Simulation summary

Task: estimate the r2SCAN+rVV10 result for orthorhombic Ge2Sn2Se3Te [Amm2].
Answer: cell volume per atom 26.0 Å³/atom

Task: estimate the DFT-LDA result for tetragonal rubidium thallium niobium selenide (RbTl2NbSe4) [I-42m].
Answer: cell volume per atom 29.3 Å³/atom

Task: estimate the GGA-PBEsol result for Fe4CoPt [P2/m].
Answer: cell volume per atom 12.0 Å³/atom

Q: What does GGA-PBEsol give for rhombohedral intermetallic Mg2LaZn2Sn2 [R-3m]?
A: The cell volume per atom is 22.3 Å³/atom.

Task: estimate the r²SCAN result for monoclinic cobalt selenide (CoSe2) [C2/m].
Answer: cell volume per atom 17.1 Å³/atom
Measurements on CoSe2 (Pa-3) find a volume of 16.76 Å³/atom (diffraction).

Q: What does r²SCAN give for monoclinic intermetallic Pt2CoNi3Cu6 [Cm]?
A: The cell volume per atom is 12.0 Å³/atom.

Task: estimate the GGA-PBEsol result for orthorhombic intermetallic HfTiV2Mo8 [Pmm2].
Answer: cell volume per atom 16.4 Å³/atom

Q: What does GGA-PBEsol give for orthorhombic SnSiGe2C4 [I2_12_12_1]?
A: The cell volume per atom is 12.4 Å³/atom.

Task: estimate the GGA-PBEsol result for Li14Cu2O9 [P-3].
Answer: cell volume per atom 8.9 Å³/atom

Task: estimate the HSE06+D3 result for HfZrTi2S8 [C2/m].
Answer: cell volume per atom 21.2 Å³/atom

Task: estimate the r²SCAN result for tetragonal KRbZrCl4Br2 [I-4].
Answer: cell volume per atom 30.9 Å³/atom

Q: What does MACE-MPA-0 (machine-learned potential) give for cubic intermetallic HfRhCuZn [F-43m]?
A: The cell volume per atom is 15.3 Å³/atom.

Q: What does PET-OMat-S (machine-learned potential) give for tetragonal intermetallic Mn4Fe4Co [I4/mmm]?
A: The cell volume per atom is 11.2 Å³/atom.

Task: estimate the GGA-PBEsol result for CoPt3 [R-3m].
Answer: cell volume per atom 14.1 Å³/atom
When CoPt3 (Pm-3m) is measured, the volume is 14.06 Å³/atom (diffraction).

Q: What does GGA-PBEsol give for orthorhombic plutonium osmium boride (PuOsB4) [Cmmm] (remark: not the ground state)?
A: The cell volume per atom is 10.0 Å³/atom.

Task: estimate the SevenNet-l3i5 (machine-learned potential) result for hexagonal intermetallic Au3Ag2In [P-6m2].
Answer: cell volume per atom 19.0 Å³/atom